DFT results

Within r2SCAN meta-GGA, BaScO$_{2}$F in P4/mmm is found to have a volume of 14 Å³/atom.
Mg2Ga2Se3S2 in P-3m1 (start: r²SCAN) was studied in G0W0@r2SCAN, where its least direct gap by G0W0 from r2SCAN equals 2.40 eV and its excess of the least direct gap over the band gap by G0W0 from r2SCAN equals 0.00 eV.
Bi$_{2}$Mg$_{16}$Cd$_{7}$Te$_{23}$ in P1 was studied in r2SCAN with spin-orbit coupling, where its spin splitting at the conduction edge in r2SCAN equals 227 meV, its linear coefficient of the conduction edge's spin splitting in r2SCAN equals 1.29 eV Å, its share of Rashba's pattern in the conduction edge's spins in r2SCAN equals 8 %, its share of the conduction edge's spins on one axis in r2SCAN equals 77 %, its overall share of the conduction edge's spins on one axis in r2SCAN equals 77 % and its valley splitting of the valence edge in r2SCAN equals 0.000 meV.
Within DD-r2SCANH with spin-orbit coupling, Cs$_{4}$BaCaH$_{8}$ in P4/nmm is found to have an excess of the least direct gap over the band gap by DD-r2SCANH of 0.83 eV.
Ti$_{2}$CuZnGe$_{2}$ in Pmn2$_{1}$ was studied in r2SCAN meta-GGA, where its volume equals 15 Å³/atom.
Y3Sc2Pt3 in P63/mcm was studied in r2SCAN meta-GGA, where its shear modulus equals 25 GPa and its Young's modulus equals 68 GPa.
CsScO$_{2}$ in P4/nmm was studied in r2SCAN meta-GGA, where its magnetic moment equals 0.0 μB/atom.
The (13-3) surface of CuZnTi4N3 in Cm was studied in r2SCAN meta-GGA, where its surface energy equals 1.5 J/m2.
CaLaTaO$_{4}$F$_{2}$ in P-1 was studied in r2SCAN with spin-orbit coupling, ΔSCF scaled to measurement, where its energy of Bi³⁺'s A band in absorption equals 4.75 eV.
Within r2SCAN meta-GGA, a (001)-oriented surface of Mg$_{6}$PtO$_{8}$ in Cmcm is found to have a surface energy of 1.3 J/m2.
Within r2SCAN+U, Sr$_{2}$ZnNiO$_{5}$ in P-62m (remark: the crystal is unstable) is found to have an energy to give off O2 of -4.32 eV per molecule.
LiLaCuAl in F-43m was studied in r2SCAN meta-GGA, where its formation energy equals -0.3 eV/atom.
Within r2SCAN+rVV10, a (11-20)-oriented surface of HoErTaB$_{6}$ in P-6m2 is found to have a surface energy of 2.9 J/m2.
A tellurium-site vacancy in Cd$_{2}$SiTe$_{4}$ in I-4 was studied in the study of a defect in DD-RSH-CAM (with r2SCAN+rVV10's lattice and size correction), where its defect's donor level by DD-RSH-CAM, below the conduction-band bottom equals 1.56 eV, its defect's acceptor level by DD-RSH-CAM, above the valence-band top equals 1.58 eV and its distance of the anion vacancy's deepest level from a band edge, by DD-RSH-CAM equals 0.54 eV.
Within r2SCAN+rVV10, the (001) surface of Mg2HfTe4 in P4122 is found to have a surface energy of 0.5 J/m2.
Within r2SCAN+rVV10, KLiTa2W16Se6S30 in P-3m1 is found to have a shear modulus of 29 GPa and a Young's modulus of 70 GPa.
Within r2SCAN meta-GGA, a (0001)-oriented surface of BiW$_{2}$S$_{4}$Cl$_{3}$ in P312 is found to have a surface energy of 0.0 J/m2.
Er$_{3}$Ru$_{2}$Ge$_{2}$Si in Cmcm was studied in r2SCAN meta-GGA, where its bulk modulus equals 117 GPa.
Hydrogen in an interstitial position in GdLuAl$_{2}$O$_{6}$ in Pmn2$_{1}$ was studied in r2SCAN meta-GGA, where its binding energy of one added H atom equals -3.37 eV, its volume that one added H atom takes up equals 3.0 Å³ and its change of the cell's net moment with one H atom added equals -1 μB.
Ti$_{3}$V$_{2}$N$_{6}$ in P2$_{1}$/m was studied in r2SCAN meta-GGA, where its density equals 4.89 g/cm³, its energy above competing phases equals 184 meV/atom, its cohesive energy equals 6.13 eV/atom and its states at Fermi level equals 0.33 per eV per atom.
Within r2SCAN meta-GGA, β-trilithium phosphate in Pmn2$_{1}$ is found to have a volume of 10 Å³/atom. In the lab, Li3PO4 (Pmn21) shows a volume of 9.72 Å³/atom (diffraction).
La$_{4}$CuAu$_{2}$As$_{8}$ in P2 was studied in r2SCAN meta-GGA, where its formation energy equals -1.0 eV/atom.
CoGeO$_{4}$ in I4$_{1}$md was studied in r2SCAN meta-GGA, where its formation energy equals -1.4 eV/atom.
CdIn$_{2}$As$_{2}$Te in P3m1 was studied in the study of doping limits (r2SCAN+rVV10, against HSE06's band edges), where its p-type doping limit above the valence-band top equals 0.13 eV and its n-type doping limit below the conduction-band bottom equals -0.70 eV.
Within r2SCAN meta-GGA, MoCrAl$_{4}$ in F222 (no spin) is found to have a volume of 15 Å³/atom.
Within r2SCAN meta-GGA, NaSc2Ti4Nb4N11 in P-3m1 is found to have a density of 5.99 g/cm³, an energy above competing phases of 2 meV/atom and a cohesive energy of 6.52 eV/atom.
Y$_{4}$Sb$_{3}$O in P4/nmm was studied in r2SCAN meta-GGA, where its bulk modulus equals 75 GPa.
Within r2SCAN meta-GGA, a (010)-oriented surface of ZrTa$_{5}$C$_{5}$ in C2/m is found to have a work function of 3.5 eV.
Within r2SCAN meta-GGA, RbNaTiGeO$_{5}$ in Cmme is found to have a bulk modulus of 83 GPa.
Within r2SCAN meta-GGA, orthorhombic vanadium(III) phosphate in Cmcm is found to have a density of 3.77 g/cm³, an energy above competing phases of -52 meV/atom and a cohesive energy of 5.79 eV/atom.
Co$_{31}$Pt$_{9}$Cu$_{6}$Ge$_{2}$ in Cm was studied in r2SCAN meta-GGA (remark: the magnetic order is undecided), where its magnetic moment equals 1.3 μB/atom.
Within the study of doping limits (r2SCAN, against HSE06's band edges), B4 magnesium selenide is found to have a p-type doping limit above the valence-band top of 0.24 eV, a n-type doping limit below the conduction-band bottom of -0.66 eV and a higher doping limit of 0.24 eV.